| Formula | Symmetry | Case | Theory | Remark | Result | experiment |
|---|---|---|---|---|---|---|
| Hf6Mo2WPd3 | Cmmm | - | HSE | - | density of states N(E) averaged over approximately EF ± 0.4 eV 0.523 states/eV per atom; ΔH_mix relative to Hf2MoPd (P4/mmm) and Hf2WPd (P4/mmm) 0.621 meV/atom | - |
| Ti2ZrNi | P4/mmm, no. 123 | at the lattice parameters of Ti2NbNi | GGA-PBEsol | - | density of states N(E) averaged over approximately EF ± 0.2 eV 0.986 states/eV per atom; Fermi velocity averaged over the Fermi surface 2.909 10⁵ m/s; free-carrier plasma energy averaged over all directions 4.368 eV; bare in-plane plasma frequency ωp,ab 4.859 eV; Drude plasma frequency for light polarized along c 3.164 eV; bulk resistivity × MFP, directional mean 10.06 10⁻¹⁶ Ω m² | - |
| Nb6WAl | Pm-3, no. 200 | - | r²SCAN | - | electron-phonon coupling constant λ 0.577; electron MFP at 300 K 2.787 nm | - |
| MoRu5Si4 | P4/mmm, no. 123 | - | GGA-PBEsol | - | lowest ω_opt(Γ) (< 0 if imaginary) 50.63 cm⁻¹ | - |
| Pb3SnTe4 | P4/mmm, no. 123 | - | GGA-PBEsol | - | bulk modulus 45 GPa | - |
| NaAgS | F-43m, no. 216 | - | PBEsol+D3(BJ) | - | computed min. direct gap 0.272 eV | - |
| titanium disulphide | Pbca, no. 61 | - | GGA-PBEsol | - | computed min. direct gap 0.170 eV | - |
| ordered InAs0.25Sb0.75 | P3m1, no. 156 | - | mBEEF | - | density of states N(E) averaged over approximately EF ± 0.2 eV 0.031 states/eV per atom | - |
| ordered Mg0.2Hg0.8S0.8Se0.2 | R3m, no. 160 | ε_biax = +0.8% in the (0001) plane | GGA-PBEsol | without LO-TO splitting | highest phonon wavenumber at q = 0 (without LO–TO splitting) 345 cm⁻¹ | - |
| ordered Al0.25Ga0.75P0.5As0.25Sb0.25 | Pmm2, no. 25 | - | GGA-PBEsol | - | longitudinal sound velocity vl (polycrystalline) 5.321 km/s; polycrystalline shear wave velocity 3.059 km/s; Debye temperature ΘD from the average sound velocity 357.1 K | - |
| SrCuPF | P4/nmm, no. 129 | at the lattice parameters of SrCuAsF | HSE | - | density of states N(E) averaged over approximately EF ± 0.2 eV 0.305 states/eV per atom | - |
| CdSnSe2 | P4/mmm, no. 123 | - | HSE | - | cell volume per atom 25.0 Å³/atom | - |
| SrLiBi | P-6m2, no. 187 | - | HISS+SOC | doubtful: the gap is so narrow that the bands may be crossed or inverted | computed min. direct gap 0.746 eV | - |
| magnesium germanium nitride | R-3m, no. 166 | ε_biax = -3% in the (10-10) plane | GGA-PBEsol | - | computed bandgap 2.41 eV | MgGeN2 (Pna21): band gap = 4.28 eV (film, optical transmittance) |
| ordered PbSnS0.5Se1.5 | Pmm2, no. 25 | - | r²SCAN | - | longest center-to-vertex distance in the Se coordination polyhedron 3.226 Å | - |
| ordered Si0.5Ge0.375Sn0.125 | R3m, no. 160 | - | rev-vdW-DF2 | - | computed bandgap 0.00 eV | - |